Calculated properties

We ran DFT-HSE06 on HgCd4STe4 [R3m] and found that its computed minimum direct band gap is 0.716 eV and its directionally averaged hole effective mass (harmonic mean) is 0.182 m₀.
We ran DFT-HSE06 on InAlP2 [P-4m2] (at 2 GPa) and found that its volume is 22.4 A^3/atom.
When MgTiRhTl intermetallic [F-43m, no. 216] is calculated with DFT (LDA) (remark: doubtful), the average electronic part of the relative permittivity is 26.39 and the static refractive index n(0) averaged over directions is 5.137.
We ran r2SCAN+D3(BJ) on Y4AsP2Se [P2/m] (remark: doubtful: it includes the strain energy of another functional's geometry) and found that its formation enthalpy is -2.02 eV/atom.
When unstrained GaAs (F-43m) is measured, the volume is 22.59 Å³/atom (diffraction). When zinc-blende gallium arsenide (+2% biaxial strain in the (110) plane) is calculated with DFT-PBEsol, the volume is 23.4 A^3/atom.
When Rh4Ni intermetallic [I4/m, no. 87] is calculated with DFT-HSE06, the single-crystal elastic constant C33 is 354.4 GPa, the single-crystal elastic constant C44 is 166.1 GPa, the Poisson's ratio (Hill) is 0.330, the polycrystalline longitudinal sound velocity is 5.872 km s⁻¹, the shear sound speed (polycrystalline) is 2.957 km s⁻¹ and the θ_D from elastic constants is 420.4 K.
We ran PBEsol+D3(BJ)-ATM on cuprous aluminum tetrachloride (CuAlCl4) [C2, no. 5] and found that its static ε_r is 4.7.
When Ga4P2AsSb [P3m1, no. 156] (+1% uniaxial strain along [1-100]) is calculated with PBEsol+D3, the computed E_g is 0.00 eV.
We ran RPA@r2SCAN on Hf2ZrSe6 [R-3] and found that its formation enthalpy is -1.48 eV/atom.
We ran SevenNet-0+D3(BJ) (machine-learned potential) on ordered CdSe0.6Te0.4 [Imm2, no. 44] (on the lattice of Hg5Se3Te2) and found that its lowest q = 0 optical phonon frequency ν_opt (minus sign if imaginary) is 26.55 1/cm.
When L11 PtCu [R-3m] is calculated with optPBE-vdW, the volume is 14.2 A^3/atom.
When TaTiHf4Si4 [P4/m] is calculated with DFT-PBEsol, the density of electronic states g(E) within roughly 0.4 eV on either side of the Fermi level is 0.620 states/eV per atom, the polycrystalline shear modulus in the Voigt-Reuss-Hill approximation is 112.6 GPa, the E_VRH is 274.9 GPa, the single-crystal elastic constant C11 is 324.9 GPa, the single-crystal elastic constant C12 is 80.42 GPa and the single-crystal elastic constant C13 is 109.1 GPa.